{"compound": "orthorhombic Gd2CuAuGe2", "space_group": "Pmn21, orthorhombic", "method": "r2SCAN", "volume [Å³ per atom]": 20.6}
{"compound": "CsCl-type LaAg", "space_group": "Pm-3m", "lab value": "volume 26.58 Å³/atom (diffraction)", "method": "PBE", "volume [Å³ per atom]": 28.1}
{"compound": "cubic Cs2LiFeF6", "space_group": "Fm-3m, cubic", "method": "r²SCAN+U", "volume [Å³ per atom]": 15.7}
{"compound": "hexagonal molybdenum mononitride (MoN)", "space_group": "P-6m2, hexagonal", "lab value": "MoN (P63mc): volume 10.01 Å³/atom (diffraction)", "method": "r2SCAN", "volume [Å³ per atom]": 10.0}
{"compound": "hexagonal BaCdPb", "space_group": "P63/mmc, hexagonal", "method": "r²SCAN+rVV10", "volume [Å³ per atom]": 34.7}
{"compound": "cubic titanium trialuminide", "method": "PBE", "volume [Å³ per atom]": 15.8}
{"compound": "cubic Na(ClO4)He4", "space_group": "F-43m, cubic", "method": "PBE0", "volume [Å³ per atom]": 17.1}
{"compound": "GdAu2", "space_group": "Imma", "method": "r2SCAN", "volume [Å³ per atom]": 21.9}
{"compound": "tetragonal BaMgAsF", "space_group": "P4/nmm, tetragonal", "method": "HSE06", "volume [Å³ per atom]": 23.3}
{"compound": "monoclinic barium perchlorate (Ba(ClO4)2)", "space_group": "C2/m, monoclinic", "lab value": "Ba(ClO4)2 (Fddd): volume 13.84 Å³/atom (298 K, diffraction)", "method": "r2SCAN", "volume [Å³ per atom]": 14.0}
{"compound": "rhombohedral Sr3Cr2O8", "space_group": "R-3m, rhombohedral", "lab value": "volume 13.89 Å³/atom (diffraction)", "method": "r2SCAN", "volume [Å³ per atom]": 13.8}
{"compound": "monoclinic KTlZnCl4", "space_group": "P21/m, monoclinic", "method": "r²SCAN+rVV10", "volume [Å³ per atom]": 27.5}
{"compound": "TiV(BO3)2", "space_group": "R-3", "method": "r²SCAN+U", "volume [Å³ per atom]": 9.2}
{"compound": "orthorhombic K2NiO2", "space_group": "Ibam, orthorhombic", "lab value": "K2NiO2 (I4/mmm): volume 20.06 Å³/atom (diffraction)", "method": "r2SCAN", "volume [Å³ per atom]": 16.7}
{"compound": "Ta3Os5", "space_group": "P4/mmm", "method": "PBE", "volume [Å³ per atom]": 15.7}
{"compound": "cubic Na2Ca2(O2)3", "space_group": "I213, cubic", "method": "r2SCAN", "volume [Å³ per atom]": 11.8}
{"compound": "Cu2Nb3S6", "space_group": "Cm", "method": "PBE", "volume [Å³ per atom]": 17.8}
{"compound": "monoclinic LiCaC2N", "space_group": "C2/m, monoclinic", "system": "spin-restricted", "method": "r2SCAN", "volume [Å³ per atom]": 12.6}
{"compound": "tetragonal Ni2CuZn", "space_group": "P4/mmm, tetragonal", "method": "r2SCAN", "volume [Å³ per atom]": 11.2}
{"compound": "orthorhombic CsAuSe", "space_group": "Cmcm, orthorhombic", "lab value": "volume 35.34 Å³/atom (diffraction)", "method": "r²SCAN+rVV10", "volume [Å³ per atom]": 34.8}
{"compound": "orthorhombic GdFeTiO5", "space_group": "Pbam, orthorhombic", "method": "r²SCAN+U", "volume [Å³ per atom]": 11.7}
{"compound": "trigonal SrCu2Te2", "space_group": "P-3m1, trigonal", "method": "r2SCAN", "volume [Å³ per atom]": 25.5}
{"compound": "orthorhombic CsAl3F10", "space_group": "Immm, orthorhombic", "method": "r²SCAN+rVV10", "volume [Å³ per atom]": 12.9}
{"compound": "rhombohedral dinickel trioxide (Ni2O3)", "space_group": "R-3c, rhombohedral", "method": "r²SCAN+U", "volume [Å³ per atom]": 9.6}
{"compound": "cubic Zr6Fe14Co8Zn", "space_group": "Fm-3m, cubic", "method": "r2SCAN", "volume [Å³ per atom]": 13.8}
{"compound": "orthorhombic lithium zinc orthophosphate (LiZnPO4)", "space_group": "Pna21, orthorhombic", "lab value": "LiZnPO4 (Cc): volume 11.97 Å³/atom (diffraction)", "method": "r2SCAN", "volume [Å³ per atom]": 11.8}
{"compound": "trigonal BiMg2AlSe5", "space_group": "P3m1, trigonal", "method": "r2SCAN", "volume [Å³ per atom]": 24.9}
{"compound": "orthorhombic Ru3O5F", "space_group": "Cmmm, orthorhombic", "method": "PBE", "volume [Å³ per atom]": 10.9}
{"compound": "(PCl4)(Cl2)(Br3)", "space_group": "P1", "method": "r²SCAN+D4", "volume [Å³ per atom]": 32.1}
{"compound": "BaCrO4", "space_group": "I41/a", "lab value": "BaCrO4 (Pnma): volume 15.38 Å³/atom (diffraction)", "method": "r2SCAN", "volume [Å³ per atom]": 15.7}
{"compound": "tetragonal ScCoSn", "space_group": "I4/mmm, tetragonal", "method": "r2SCAN", "volume [Å³ per atom]": 19.0}
{"compound": "CsLiO", "space_group": "P21/m", "method": "r²SCAN+rVV10", "volume [Å³ per atom]": 19.1}